First-principles data

| compound | symmetry | case | method | result | measured |
|---|---|---|---|---|---|
| cesium graphite | P6/mmm | - | DFT (PBEsol) | unit-cell parameter a 4.954 Å; cell parameter along the c axis 5.892 Å; calculated density 3.036 g/cm³; mean NN distance 1.635 Å; minimum atomic pair distance r_min 1.429 Å | - |
| rutile-type PdF2 | P42/mnm | - | DFT (PBEsol) | unit-cell parameter a 4.842 Å; cell parameter along the c axis 3.460 Å; calculated density 5.912 g/cm³; mean NN distance 2.097 Å; minimum atomic pair distance r_min 2.097 Å | a = 4.956, c = 3.389 Å (rutile, X-ray powder diffraction), density 5.8 g/cm³ (tetragonal) |
| CrFeNiCu | P4mm | - | DFT (PBEsol) | unit-cell parameter a 2.423 Å; cell parameter along the c axis 7.436 Å; calculated density 8.754 g/cm³; mean NN distance 2.423 Å; minimum atomic pair distance r_min 2.423 Å | - |
| alpha-zirconium monosilicide | Pnma | Nb replacing Zr, biaxial ε∥ = -0.75% on (010), 6.25% Nb | DFT (PBE) | unit-cell parameter a 6.965 Å; b 3.802 Å; cell parameter along the c axis 5.282 Å; average distance from the dopant site to its 7 nearest neighbors 2.745 Å; relative change in volume per atom -0.529 % | - |
| ZnMg5O6 | P31m | Ga replacing Mg (site 2 of 2), 20% Ga-doped | DFT (PBE) | unit-cell parameter a 5.757 Å; cell parameter along the c axis 5.248 Å; average distance from the dopant site to its 4 nearest neighbors 1.939 Å; relative change in volume per atom 2.949 % | - |
| YSeH | P-6m2 | - | DFT (PBEsol) | unit-cell parameter a 3.789 Å; cell parameter along the c axis 3.846 Å; calculated density 5.865 g/cm³; mean NN distance 2.429 Å; minimum atomic pair distance r_min 2.188 Å | a = 3.833 Å |
| ordered TiNiGe0.5Si0.5 | P21/m | - | r2SCAN meta-GGA | unit-cell parameter a 6.184 Å; b 3.679 Å; cell parameter along the c axis 7.043 Å; calculated density 6.504 g/cm³; mean NN distance 2.407 Å; conventional unit cell angle β 90.52 deg | - |
| α-antimony telluride | - | - | r2SCAN+D3(BJ) | unit-cell parameter a 4.280 Å; cell parameter along the c axis 30.92 Å; calculated density 6.360 g/cm³; mean NN distance 3.032 Å; average layer spacing d_avg 10.31 Å | a = 4.275, c = 30.49 Å (300 K), density 6.5 g/cm³ (300 K) |
| Zn3Hg2PbSe6 | Cm | Al replacing Hg (4-fold site), 1 out of 6 | DFT (PBE) | unit-cell parameter a 15.25 Å; b 4.167 Å; cell parameter along the c axis 11.28 Å; average distance from the dopant site to its 4 nearest neighbors 2.450 Å; relative change in volume per atom -0.708 % | - |
| Sc2Pb2Se5 | P-3m1 | - | rev-vdW-DF2 | unit-cell parameter a 4.051 Å; cell parameter along the c axis 16.75 Å | - |
| Zn5MgO6 | P3m1 | - | DFT (PBEsol) | unit-cell parameter a 3.247 Å; cell parameter along the c axis 15.59 Å | - |
| CuNbZrLi | Pmm2 | - | DFT (PBE) | unit-cell parameter a 2.719 Å; b 4.343 Å; cell parameter along the c axis 11.25 Å | - |
| NiPdSi2 | P21/m | Ga replacing Si (8-fold site), 6.25% Ga-doped | DFT (PBE) | unit-cell parameter a 5.449 Å; b 3.394 Å; cell parameter along the c axis 5.950 Å; average distance from the dopant site to its 8 nearest neighbors 2.572 Å; relative change in volume per atom 0.494 % | - |
| ordered BaZr0.5Ti0.5O3 | P4mm | N replacing O (next to 2 Zr), 1 out of 24 | DFT (PBE) | unit-cell parameter a 5.799 Å; cell parameter along the c axis 4.278 Å; average distance from the dopant site to its 2 nearest neighbors 2.161 Å; relative change in volume per atom 0.720 % | - |
| lithium tellurite | C2/c | - | PBE+D3(BJ) | unit-cell parameter a 5.024 Å; b 9.552 Å; cell parameter along the c axis 13.06 Å; calculated density 4.036 g/cm³; mean NN distance 1.905 Å; conventional unit cell angle β 95.64 deg | - |
| ordered In0.5Ga0.5P0.5Sb0.5 | R3m | - | DFT (PBE) | unit-cell parameter a 4.286 Å; cell parameter along the c axis 21.43 Å; calculated density 4.928 g/cm³; mean NN distance 2.594 Å; minimum atomic pair distance r_min 2.559 Å | - |
| alpha-TiNBr | Pmmn | S substituting for Br, 12.5% S | PBE+D3(BJ) | unit-cell parameter a 3.320 Å; b 3.926 Å; cell parameter along the c axis 8.232 Å; average distance from the dopant site to its 2 nearest neighbors 2.418 Å; relative change in volume per atom -1.185 % | - |
| rutile MnF2 | P42/mnm | - | DFT (PBEsol) | unit-cell parameter a 4.853 Å; cell parameter along the c axis 3.275 Å | a = 4.873 Å (rutile) |
| Ga3PAs2 | P3m1 | Se substituting for P, 1 in 4 | DFT (PBE) | unit-cell parameter a 4.061 Å; cell parameter along the c axis 9.826 Å; average distance from the dopant site to its 4 nearest neighbors 2.611 Å; relative change in volume per atom 2.990 % | - |
| W2Nb3C2N3 | P3m1 | - | DFT (PBE) | unit-cell parameter a 2.946 Å; cell parameter along the c axis 14.40 Å | - |
| CsH2PO4 | P21/m | - | r2SCAN meta-GGA | unit-cell parameter a 4.917 Å; b 6.295 Å; cell parameter along the c axis 7.883 Å | a = 7.912, b = 6.383, c = 4.882 Å (295 K, on the paper's own axes) |
| GaB4N5 | R3m | C replacing N (site 1 of 5), 6.67% C-doped | r2SCAN meta-GGA | unit-cell parameter a 2.675 Å; cell parameter along the c axis 33.59 Å; mean shortest interatomic distance from the doping site 1.547 Å; relative change in volume per atom 0.275 % | - |
| pentlandite nonacobalt octasulfide | - | - | r2SCAN meta-GGA | unit-cell parameter a 9.718 Å | a = 9.907 Å (cubic) |
| WMoSSe3 | P3m1 | Bi substituting for Mo, 1 in 4 | PBE+D3(BJ) | unit-cell parameter a 3.352 Å; cell parameter along the c axis 12.42 Å; average distance from the dopant site to its 6 nearest neighbors 2.703 Å; relative change in volume per atom 5.146 % | - |
| WZrC | P3m1 | Y replacing Zr, 1 out of 9 | DFT (PBE) | unit-cell parameter a 3.150 Å; cell parameter along the c axis 5.116 Å; average distance from the dopant site to its 3 nearest neighbors 2.383 Å; relative change in volume per atom 1.019 % | - |
| orthorhombic copper cadmium germanium sulfide | - | Br replacing S (site 2 of 3), 6.25% Br-doped | DFT (PBEsol) | unit-cell parameter a 7.648 Å; b 6.519 Å; cell parameter along the c axis 6.347 Å; average distance from the dopant site to its 4 nearest neighbors 2.626 Å; relative change in volume per atom 2.242 % | - |
| ordered Sc0.75Al0.25N | C2/m | - | DFT (PBEsol) | unit-cell parameter a 10.24 Å; b 3.093 Å; cell parameter along the c axis 5.374 Å; calculated density 4.313 g/cm³; mean NN distance 2.157 Å; conventional unit cell angle β 99.55 deg | - |
| ordered Ga0.375Al0.625N | Cm | - | DFT-LDA | unit-cell parameter a 20.86 Å; b 3.118 Å; cell parameter along the c axis 5.391 Å; conventional unit cell angle β 105.0 deg | - |
| Al5Ni4Co | P4/m | - | DFT (PBE) | unit-cell parameter a 6.467 Å; cell parameter along the c axis 2.873 Å; calculated density 5.922 g/cm³; mean NN distance 2.490 Å; minimum atomic pair distance r_min 2.484 Å | - |
| Nb2TaZrN4 | P3m1 | - | DFT (PBEsol) | unit-cell parameter a 2.996 Å; cell parameter along the c axis 11.04 Å | - |
| ordered PtIn1.5Al0.5 | Cmmm | - | DFT (PBEsol) | unit-cell parameter a 8.857 Å; b 12.54 Å; cell parameter along the c axis 4.426 Å; calculated density 10.29 g/cm³; mean NN distance 2.648 Å; minimum atomic pair distance r_min 2.567 Å | - |
| V2ScCs3O8 | P-3m1 | - | DFT (PBE) | unit-cell parameter a 5.973 Å; cell parameter along the c axis 8.474 Å | - |